First-principles data

[r2SCAN meta-GGA] manganese selenite(100) surface (No. 62), 6.0-Å-thick slab (remark: not the ground state): specific surface energy = 0.53 J m⁻²
[MACE-MPA-0 (machine-learned potential)] ordered Sn₀.₅Ge₀.₅O₂(010) surface (No. 14), 7.4-Å-thick slab: specific surface energy = 1.23 J m⁻²
[DFT (PBEsol)] ordered ZnS₀.₅Se₀.₅(112̄0) surface (No. 160), 7.8-Å-thick slab: specific surface energy = 0.43 J m⁻²
[rev-vdW-DF2] Co1 Ni1 Si4(112̄0) surface (No. 166), 7.5-Å-thick slab (remark: doubtful: it includes the strain energy of another functional's geometry): specific surface energy = 1.68 J m⁻²
[PET-OMat-S (machine-learned potential)] wurtzite aluminum arsenide(112̄0) surface (No. 186), 6.0-Å-thick slab: specific surface energy = 0.67 J m⁻²
[revPBE] β-tin(100) surface, 5.9-Å-thick slab (remark: doubtful: it includes the strain energy of another functional's geometry): specific surface energy = 0.28 J m⁻²; vs measured: Sn (I41/amd): mean surface energy = 0.69 J/m²
[PBE+D3(BJ)] B1 Cs1 Se3(001) surface (No. 14), 6.1-Å-thick slab (remark: doubtful: it includes the strain energy of another functional's geometry): specific surface energy = 0.34 J m⁻²
[RPBE] Au1 Zn1(101̄0) surface (No. 194), 13.6-Å-thick slab (remark: doubtful: it includes the strain energy of another functional's geometry): specific surface energy = 0.50 J m⁻²
[PET-OMat-S (machine-learned potential)] D022-TiGa₃(100) surface (No. 139), 5.6-Å-thick slab: specific surface energy = 1.34 J m⁻²
[DFT (PBEsol)] InGaTe2 (R-3m), (11-20) surface, 8.5 Å film: specific surface energy = 0.30 J m⁻²
[PET-OMAD-S (machine-learned potential)] ordered Ga₀.₇₅Al₀.₂₅N(112̄0) surface (No. 156), 4.8-Å-thick slab: specific surface energy = 2.01 J m⁻²
[DFT (PBEsol)] B20 RuGe(001) surface, 9.7-Å-thick slab: specific surface energy = 1.92 J m⁻²
[DFT-LDA] alpha-chromium(001) surface, 7.0-Å-thick slab (remark: doubtful: it includes the strain energy of another functional's geometry): specific surface energy = 4.42 J m⁻²; vs measured: Cr (Im-3m): mean surface energy = 2.3 J/m² (solid-vapor, at the melting point)
[PBE+SOC] fcc platinum(001) surface, 5.9-Å-thick slab (remark: doubtful: it includes the strain energy of another functional's geometry): specific surface energy = 1.82 J m⁻²; vs measured: Pt (Fm-3m): mean surface energy = 2.49 J/m² (by extrapolating the liquid's surface tension to 0 K)
[PET-OMat-S (machine-learned potential)] As2 Ca1 Co2(101) surface (No. 139), 7.4-Å-thick slab: specific surface energy = 0.86 J m⁻²
[PET-OMat-S (machine-learned potential)] vanadium diantimonide(101) surface (No. 140), 6.3-Å-thick slab: specific surface energy = 0.71 J m⁻²
[PET-MAD-S 1.6 (machine-learned potential)] rock salt lead sulfide(001) surface (No. 225), 8.8-Å-thick slab: specific surface energy = 0.33 J m⁻²
[PBE+D4] ordered Ba₀.₅Sr₀.₅O(110) surface (No. 123), 10.9-Å-thick slab (remark: doubtful: it includes the strain energy of another functional's geometry): specific surface energy = 0.46 J m⁻²
[DFT (PBE)] Co1 Pt1 Si2(001) surface (No. 4), 14.4-Å-thick slab: specific surface energy = 0.93 J m⁻²
[rSCAN] ordered CuIn₀.₅Ga₀.₅O₂(101̄0) surface (No. 164), 5.4-Å-thick slab (remark: doubtful: it includes the strain energy of another functional's geometry): specific surface energy = 0.78 J m⁻²
[r2SCAN meta-GGA] VSiC2 (P3m1), (11-20) surface, 6.3 Å film (remark: doubtful: it includes the strain energy of another functional's geometry): specific surface energy = 2.38 J m⁻²
[DFT (PBE)] B1 Pt2(101̄0) surface (No. 194), 5.1-Å-thick slab: specific surface energy = 1.13 J m⁻²
[PET-OMat-S (machine-learned potential)] B2 Co1 Ni1(010) surface (No. 26), 11.7-Å-thick slab: specific surface energy = 2.15 J m⁻²
[PBEsol+D3(BJ)] wurtzite cadmium selenide(112̄0) surface, 6.4-Å-thick slab (remark: doubtful: it includes the strain energy of another functional's geometry): specific surface energy = 0.60 J m⁻²
[DFT (PBE)] Au1 In1 Ni1 Sn1(112̄0) surface (No. 156), 8.3-Å-thick slab (remark: doubtful: it includes the strain energy of another functional's geometry): specific surface energy = 0.85 J m⁻²
[PET-OMAD-S (machine-learned potential)] C4 Mo1 Si3(112̄0) surface (No. 156), 6.2-Å-thick slab: specific surface energy = 2.36 J m⁻²
[DFT-LDA] Ag1 W2(001) surface (No. 69), 20.8-Å-thick slab: specific surface energy = 4.17 J m⁻²
[DFT (PBEsol)] In3Al2P2As3 (R3m), (11-20) surface, 6.2 Å film: specific surface energy = 0.72 J m⁻²
[PET-OMat-S (machine-learned potential)] Co1 Ni1 Pt1(112̄0) surface (No. 156), 6.5-Å-thick slab: specific surface energy = 2.27 J m⁻²
[DFT (PBEsol)] YB2C2 (P4/mbm), (101) surface, 5.8 Å film: specific surface energy = 2.15 J m⁻²
[rev-vdW-DF2] WCrSi4 (C2/m), (100) surface, 3.8 Å film (remark: doubtful: it includes the strain energy of another functional's geometry): specific surface energy = 2.54 J m⁻²
[PET-OMat-S (machine-learned potential)] chalcopyrite In₀.₅Ga₀.₅P(110) surface (No. 122), 6.0-Å-thick slab: specific surface energy = 0.68 J m⁻²